Formula & Space group & System & Method & Remark & Result & lab value \\
\hline
ErPO4 & Cmcm, No. 63 & - & PBEsol, Reuss's bound at 300 K & - & PBEsol-calculated K_Reuss at 300 K 121 GPa & ErPO4 (I41/amd): bulk modulus 168 GPa \\
AsCl5 & Pmmn, No. 59 & - & DFT-r2SCAN & - & density 2.33 g/cm³; formation energy with respect to competing phases 17 meV atom⁻¹; cohesive energy 2.14 eV per atom & - \\
Pb2SeBr2 & Pnma & - & r²SCAN+rVV10 & - & lowest zone-centre optical mode frequency 18 1/cm; highest Γ-point phonon frequency including LO–TO splitting 167 1/cm; mean polar phonon frequency 41 1/cm & - \\
MgAgF3 & R-3c, No. 167 & - & r²SCAN+rVV10 & - & theoretical band gap 2.72 eV & - \\
CaZnSi & P63/mmc & - & r²SCAN+rVV10 & - & cell volume per atom 20.8 A^3/atom & - \\
AcOF & R-3m & - & DFT-r2SCAN & - & net spin moment 0.00 Bohr magnetons per atom & - \\
tetradymite-type Bi2Te2Se & - & - & r²SCAN+rVV10 & - & cell volume per atom 33.1 A^3/atom & - \\
Cd5Te4I2 & Cm, No. 8 & - & optB86b-vdW & - & density 5.48 g/cm³; formation energy with respect to competing phases 40 meV atom⁻¹ & - \\
BeCN2 & I-4m2, No. 119 & - & rev-vdW-DF2 & - & density 2.15 g/cm³; formation energy with respect to competing phases -20 meV atom⁻¹ & - \\
Tl4I4O3 & Cm, No. 8 & - & r²SCAN+rVV10 & - & net spin moment 0.00 Bohr magnetons per atom & - \\
bastnäsite-type YCO3F & - & - & r²SCAN, static, by perturbation theory & - & powder-averaged static SHG coefficient 0.51 pm/V; largest static nonlinear optical coefficient d for parallel polarisations 0.74 pm/V & - \\
Pd3Tl2S4 & Fddd, No. 70 & temperature: 300 & Boltzmann equation in PET-MAD, on a structure that the potential relaxed and DFT didn't & - & direction-averaged lattice thermal conductivity at 300 K from the phonon BTE with a machine-learning interatomic potential 1.12 W/m·K; maximum directional lattice thermal conductivity κ_lat at T = 300 K (BTE with MLIP force constants) 1.58 W/m·K; smallest principal value of the MLIP-based BTE lattice thermal conductivity tensor at 300 K 0.27 W/m·K; MLIP-based Boltzmann-transport lattice thermal conductivity anisotropy (highest/lowest direction) at 300 K 5.87; directionally averaged lattice thermal conductivity κ_L of the isotopically pure crystal at 300 K from the phonon BTE with an ML potential 1.17 W/m·K; mean frequency-normalised phonon linewidth at 300 K from MLIP-based Boltzmann transport 5.5 % & - \\
Al2La2I & P6_3/mmc, No. 194 & - & DFT-r2SCAN & - & ħω_p (r²SCAN) 2.87 eV; line resistivity at 8 nm linewidth and 300 K (square cross-section, r2SCAN) 40.3 μΩ cm; phonon-limited resistivity at 77 K from the Ziman formula (r2SCAN) 6.01 μΩ cm; r2SCAN phonon-limited TCR at 300 K 0.36 % per K; Drude relaxation time at 300 K (r2SCAN) 18.0 fs; maximum-to-minimum directional resistivity ratio from the r²SCAN functional 10.16 & - \\
CeLi4Ge2 & R-3m, No. 166 & - & r²SCAN+rVV10 & - & net spin moment 0.00 Bohr magnetons per atom & - \\
Rb4(NO2)I3 & C2 & - & DFT-r2SCAN & - & mean refractive index change per unit pressure 34.43 10⁻³ per GPa; maximum acousto-optic figure of merit M_2 for longitudinal waves 28.66 10⁻¹⁵ s³/kg; maximum Brillouin figure of merit n⁷p²/(ρv) 219.3 10⁻⁹ m² s/kg & - \\
natisite-type TiLi2SiO5 & - & - & DFT-r2SCAN & - & formation enthalpy -2.95 eV per atom & - \\
TeS7 & Cm & - & DFT-r2SCAN & - & net spin moment 0.00 Bohr magnetons per atom & - \\
CuY2Si3 & P-6m2, No. 187 & - & phonons alone in PBEsol, at 300 K & - & electron MFP at 300 K 7.3 nm & - \\
Ac2Ge2O7 & Cmc21 & - & DFT-r2SCAN & - & shear elastic modulus 68 GPa; E 173 GPa & - \\
In2BiSe3I & R3m, No. 160 & - & r²SCAN with spin-orbit coupling & - & linear spin-splitting coefficient at the valence band maximum (r2SCAN) 0.66 eV Å; valley splitting Δ_v of the valence band edge at the r²SCAN level 0.000 meV & - \\
Be2Sc2P3 & R-3m, No. 166 & - & DFT-r2SCAN & - & net spin moment 0.00 Bohr magnetons per atom & - \\
ZnNaAs & P4/nmm, No. 129 & - & DFT-r2SCAN & - & theoretical E_g^dir 0.92 eV & - \\
AlLa2 & I4/mcm, No. 140 & - & linear response in PBEsol & - & λ_ep 1.13 & - \\
chalcopyrite GaCuS2 & I-42d, No. 122 & temperature: 300 & Boltzmann equation in r²SCAN & - & orientationally averaged κ_lat at 300 K from r2SCAN 11.1 W/m·K; lattice thermal conductivity along the least conductive direction at 300 K (BTE, r2SCAN) 10.60 W/m·K; κ_L anisotropy (max/min) at 300 K from the r²SCAN phonon BTE 1.13; ⟨Γ/ω⟩ (phonon BTE, r2SCAN, 300 K) 2.8 %; Wigner coherence term as a fraction of the total lattice thermal conductivity at 300 K (r2SCAN, Boltzmann transport) 2 % & thermal conductivity 9.3 W/(m K) (295 K) \\
SnPdS & P2_13, No. 198 & - & r²SCAN+rVV10 & without LO-TO splitting & ω_max(Γ) 297 1/cm & - \\
Lu2PBr2 & P-3m1, No. 164 & - & r²SCAN+rVV10 & - & cell volume per atom 25.1 A^3/atom & - \\
SnAg2BaTe4 & I222, No. 23 & - & DFT-HSE06 & - & theoretical band gap 0.00 eV & - \\
SnPdMg & F-43m, No. 216 & wavelength: 633, thickness: 10 & DFT-PBEsol & - & redness (a*) 1; CIELAB b* 57; chroma in the L*a*b* color space 57; solar-weighted absorptance of a planar surface 23 %; light transmittance τ_v of a layer of thickness 10 nm under daylight illumination 72 %; hyperbolic window width ΔE 0.00 eV & - \\
InCsO2 & I-42d, No. 122 & - & DFT-r2SCAN & - & electronic part of the relative permittivity (ε_el) 3.53; lowest zone-centre optical mode frequency 65 1/cm; highest Γ-point phonon frequency including LO–TO splitting 686 1/cm & - \\
AgSr2PI2 & P-3m1, No. 164 & - & r²SCAN+rVV10 & - & density 4.78 g/cm³; cohesive energy 3.64 eV per atom & - \\
SrC4O4 & I4/mcm, No. 140 & - & DFT-r2SCAN & - & formation enthalpy -1.26 eV per atom & - \\
Ga2InSe3 & C2/c, No. 15 & - & r²SCAN+rVV10 & - & hole effective mass in the heaviest direction 1.73 m_0; vertical energy spacing from the valence band edge to the next band below 1.23 eV; smallest splitting between the lowest and next conduction bands near the conduction band minimum 0.42 eV; minimum energy spacing between the highest and second-highest valence bands near the band edge 1.03 eV; splitting between the spin-up and spin-down conduction band minima 0.00 eV; abs(E_v↑ − E_v↓) 0.00 eV & - \\